## tetragonal LiCa₂PSe (P4/mmm), (001) plane strained biaxially by -3%
DFT-PBEsol results
cell volume per atom: 24.0 Å³/atom

## rhombohedral InGa₅B₂Sb₈ (R3m), -1% [112̄0] uniaxial strain
DFT-HSE06 results
cell volume per atom: 26.7 Å³/atom

## monoclinic scandium indium aluminum nitride Sc₂InAl₂N₅ (C2/m), (001) plane strained biaxially by +1%
DFT-r2SCAN results
cell volume per atom: 10.6 Å³/atom

## tetragonal Y₆ZnGeN₈ (P4̄2m)
r²SCAN+D3(BJ) results
cell volume per atom: 16.3 Å³/atom

## tetragonal LaRu₂GeP (I4mm), (001) plane strained biaxially by +2%
SevenNet-0 (machine-learned potential) results
cell volume per atom: 18.7 Å³/atom

## Ru2GaAl (Fm-3m)
TPSS results
cell volume per atom: 13.5 Å³/atom

## trigonal Ga₄B₂As₃Sb₃ (P3m1), (0001) plane strained biaxially by +1%
B1WC results
cell volume per atom: 22.4 Å³/atom

## cubic intermetallic MgZrIrCo (F4̄3m), (110) plane strained biaxially by -1.5%
HSE12 results
cell volume per atom: 15.0 Å³/atom

## Ga3AlP2Sb2 (Pmm2)
DFT-HSE06 results
cell volume per atom: 24.5 Å³/atom

## trigonal RbAg₃TeSe (P3m1)
DFT-r2SCAN results
cell volume per atom: 34.0 Å³/atom

## cubic Au (Fm3̄m), +1.5% [111] uniaxial strain
optB86b-vdW results
remark: doubtful: the k-mesh, or the interpolation on it, may be too coarse
cell volume per atom: 17.5 Å³/atom
expt.: unstrained Au (Fm-3m): volume = 16.88 Å³/atom (293 K, diffraction)

## tetragonal intermetallic ZnAg (I4₁/amd)
PBEsol+D3(BJ) results
cell volume per atom: 14.6 Å³/atom
expt.: ZnAg (Pm-3m): volume = 15.72 Å³/atom (diffraction)